TaNb3N4 [No. 6] / r2SCAN meta-GGA / density of states within about 0.2 eV of the Fermi energy: 0.271 states/eV per atom
Nb2CSi [No. 59], under 12 GPa pressure / GGA-PBE / density of states within about 0.2 eV of the Fermi energy: 0.569 states/eV per atom
TiCoGa5 [No. 123], under 12 GPa pressure / GGA-PBE / density of states within about 0.2 eV of the Fermi energy: 0.367 states/eV per atom
cobalt metal [No. 225] / r2SCAN meta-GGA / density of states within about 0.2 eV of the Fermi energy: 0.694 states/eV per atom / mean magnitude of the group velocity on the Fermi surface: 5.334 10⁵ m/s / near-EF spin polarization: -65.55 % / maximum local spin moment: 1.952 Bohr magnetons [observed: Co (cubic close-packed (fcc), nanocrystalline, Fm-3m): ordered moment = 1.8 μB (film, 21.6 nm, for Co, 300 K, SQUID magnetometry)]
CuBi [No. 194] / GGA-PBEsol / density of states within about 0.2 eV of the Fermi energy: 0.398 states/eV per atom / mean magnitude of the group velocity on the Fermi surface: 8.931 10⁵ m/s
Pd6AlBBi [No. 174], -1.2% uniaxial strain parallel to [0001] / revTPSS / density of states within about 0.2 eV of the Fermi energy: 0.310 states/eV per atom
Mn2IrCo [C2/m], at 7.5 GPa / GGA-PBEsol (remark: not the ground state) / density of states within about 0.2 eV of the Fermi energy: 1.439 states/eV per atom / mean magnitude of the group velocity on the Fermi surface: 2.891 10⁵ m/s / near-EF spin polarization: -9.07 % / maximum local spin moment: 0.333 Bohr magnetons
Cu [Fm-3m] / GGA-PBEsol / density of states within about 0.2 eV of the Fermi energy: 0.312 states/eV per atom / mean magnitude of the group velocity on the Fermi surface: 10.67 10⁵ m/s
Pt2Ni3Ge2Si3 [No. 156], under 6 GPa pressure / r2SCAN meta-GGA / density of states within about 0.2 eV of the Fermi energy: 0.406 states/eV per atom
Fe2RhNi [P4/mmm], +1.5% uniaxial strain along [001] / WC / density of states within about 0.2 eV of the Fermi energy: 1.077 states/eV per atom / near-EF spin polarization: -73.66 % / maximum local spin moment: 3.183 Bohr magnetons
KInOSe [No. 25], -2.4% uniaxial strain parallel to [100] / LAK / density of states within about 0.2 eV of the Fermi energy: 0.093 states/eV per atom
WNbSe2Te2 [P3m1] / DFT-LDA / density of states within about 0.2 eV of the Fermi energy: 0.591 states/eV per atom
perovskite-type Sc3InB, under 12 GPa pressure / GGA-PBEsol / density of states within about 0.2 eV of the Fermi energy: 1.095 states/eV per atom
zirconium(IV) telluride [No. 164] / GGA-PBEsol / density of states within about 0.2 eV of the Fermi energy: 0.345 states/eV per atom
NbMoS3Se, sheet / WC / density of states within about 0.2 eV of the Fermi energy: 0.581 states/eV per atom
Au3In2Sn [C2/m] / GGA-PBEsol / density of states within about 0.2 eV of the Fermi energy: 0.295 states/eV per atom
MnMo2CoGe2 [No. 156] / DFT-LDA / density of states within about 0.2 eV of the Fermi energy: 0.689 states/eV per atom / near-EF spin polarization: -3.29 % / maximum local spin moment: 2.453 Bohr magnetons
AgYTe2 [P4/mmm], at 1 GPa / optB86b-vdW / density of states within about 0.2 eV of the Fermi energy: 0.302 states/eV per atom / mean magnitude of the group velocity on the Fermi surface: 5.059 10⁵ m/s
Fe2CoPdNi4 [C2/m] / LAK / density of states within about 0.2 eV of the Fermi energy: 0.394 states/eV per atom / near-EF spin polarization: -35.49 % / maximum local spin moment: 3.258 Bohr magnetons
InGaO3 [No. 221] / revTPSS (remark: doubtful) / density of states within about 0.2 eV of the Fermi energy: 0.320 states/eV per atom
Sn4As3 [R-3m], +3.6% uniaxial strain along [1-100], other dimensions held / GGA-PBEsol (remark: doubtful) / density of states within about 0.2 eV of the Fermi energy: 0.382 states/eV per atom
MoAg [No. 65] / GGA-PBE / density of states within about 0.2 eV of the Fermi energy: 0.659 states/eV per atom / mean magnitude of the group velocity on the Fermi surface: 5.891 10⁵ m/s
Au2CuIn [No. 156] / MS2 / density of states within about 0.2 eV of the Fermi energy: 0.265 states/eV per atom / mean magnitude of the group velocity on the Fermi surface: 8.798 10⁵ m/s
LiMoN2 [No. 160], ε_biax = +2% in the (10-10) plane / GGA-PBE / density of states within about 0.2 eV of the Fermi energy: 0.645 states/eV per atom / mean magnitude of the group velocity on the Fermi surface: 2.862 10⁵ m/s / ΔE vs. the undeformed cell: 7.032 meV per atom / mean in-plane stress σ∥ (positive = tensile): 5.840 GPa
RuCoNiSi6 [P3m1], at 3 GPa / BLYP / density of states within about 0.2 eV of the Fermi energy: 0.348 states/eV per atom
zinc blende gallium bismide / r2SCAN meta-GGA / density of states within about 0.2 eV of the Fermi energy: 0.054 states/eV per atom
TaNbN2 [No. 187], (0001) plane strained biaxially by -3.6%, remaining dimensions unchanged / DFT-LDA / density of states within about 0.2 eV of the Fermi energy: 0.075 states/eV per atom
TiPt2Se6 [No. 164] / rev-vdW-DF2 / density of states within about 0.2 eV of the Fermi energy: 0.266 states/eV per atom
copper dibromide [No. 12] / DFT-LDA / density of states within about 0.2 eV of the Fermi energy: 0.654 states/eV per atom / mean magnitude of the group velocity on the Fermi surface: 3.594 10⁵ m/s
BiRuO3 [R3c] / WC / density of states within about 0.2 eV of the Fermi energy: 0.706 states/eV per atom
Ni3AgAl4 [No. 65], ε_biax = +0.75% in the (001) plane / GGA-PBEsol / density of states within about 0.2 eV of the Fermi energy: 0.321 states/eV per atom / mean in-plane stress σ∥ (positive = tensile): 1.505 GPa
SnMoSe4 [No. 187], (0001) plane strained biaxially by +2.25%, remaining dimensions unchanged / rev-vdW-DF2 / density of states within about 0.2 eV of the Fermi energy: 0.300 states/eV per atom